Computed values

According to AM05, C15 ZrV2 (space group Fd-3m) (-1.2% biaxial strain in the (001) plane) has a V/N of 16 Å3/atom. In experiments on unstrained ZrV2 (Fd-3m), the volume is 17.15 Å³/atom (diffraction).
According to DFT (PBE), Sn₂Fe₃Mn₃ (space group P6̄m2) (remark: doubtful: it includes the strain energy of another functional's geometry) has a formation enthalpy of 0.1 eV/atom.
At the PET-OMAD-S (machine-learned potential) level, V₂ZrHfSi₂Ge₂ (space group Pmm2) (-0.75% uniaxial strain along [001]) shows a V/N of 16 Å3/atom.
At the DFT (PBE) level, ScInO₃ (space group P6₃/mmc) shows a frequency of the lowest Γ-point optical mode (negative values denote imaginary frequencies) of 68.80 cm⁻¹, a mean clamped-ion dielectric constant of 4.676 and a n_∞ (orientational average) of 2.162.
According to DFT (PBEsol), GeSi₃C₃Sn (space group R3m) (+1% uniaxial strain along [1-100]) has a density of states N(E) averaged over approximately E_F ± 0.2 eV of 0.137 states/eV per atom, a strain energy of 1.030 meV/atom and a uniaxial stress (tension positive) of 2.377 GPa.
At the DFT (r2SCAN) level, Ni₃PtPd₃Fe (space group P4̄m2) (on the lattice of FeCo3PtNi3) shows a density of states N(E) averaged over approximately E_F ± 0.2 eV of 0.699 states/eV per atom, a DOS spin polarization near E_F of -53.55 % and a highest spin moment of any atom of 3.100 μ_B.
According to DFT (PBE), FeLuC₄ (space group I4/mmm) has a highest spin moment of any atom of 0.000 μ_B.
At the rev-vdW-DF2+U level, barium iron tantalate (space group P4/mmm) (-2% biaxial strain in the (001) plane) (remark: not the ground state) shows a net magnetization of 0.5 μB per atom.